Within SevenNet-l3i5+D3(BJ) (machine-learned potential), HfGeO4 (P2/c) (remark: without LO-TO splitting) is found to have an ω_max(Γ) of 833 cm-1.
Within LDA, gray antimony (Sb) (+1% isotropic strain within the (0001) plane) (remark: without LO-TO splitting) is found to have an ω_max(Γ) of 143 cm-1. In the lab, unstrained Sb (R-3m) shows a highest zone-centre phonon of 155.8 cm⁻¹ (single crystal, 7 K, femtosecond pump-probe reflectivity).
Within PBE+D3(BJ), SiSe2 (P6_222, no. 180) (remark: without LO-TO splitting) is found to have an ω_max(Γ) of 475 cm-1. Experiment gives SiSe2 (bulk chain structure of edge-sharing tetrahedra, Ibam) a highest zone-centre phonon of 515 cm⁻¹ (Raman).
Within LDA, purple plague (Al2Au) (remark: without LO-TO splitting) is found to have an ω_max(Γ) of 270 cm-1.
Within PBE, wurtzite AlN (P63mc) (+0.8% uniaxial strain along [0001]) (remark: without LO-TO splitting) is found to have an ω_max(Γ) of 700 cm-1. Experiment gives AlN (F-43m) a highest zone-centre phonon of 646 cm⁻¹ (film, infrared spectroscopic ellipsometry).
Within PET-OMat-S (machine-learned potential), a nanosheet of lead selenide PbSe (at the lattice parameters of SnSe) (remark: without LO-TO splitting) is found to have an ω_max(Γ) of 155 cm-1.
Within PBE, rocksalt CaS (Fm-3m, no. 225) (+1.5% isotropic strain within the (001) plane) (remark: without LO-TO splitting) is found to have an ω_max(Γ) of 227 cm-1. When unstrained CaS (Fm-3m) is measured, the highest zone-centre phonon is 229 cm⁻¹ (single crystal, infrared reflection).
Within PBE+D3(BJ), InGa3Se4 (P3m1) (-1.5% biaxial strain in the (0001) plane) (remark: without LO-TO splitting) is found to have an ω_max(Γ) of 303 cm-1.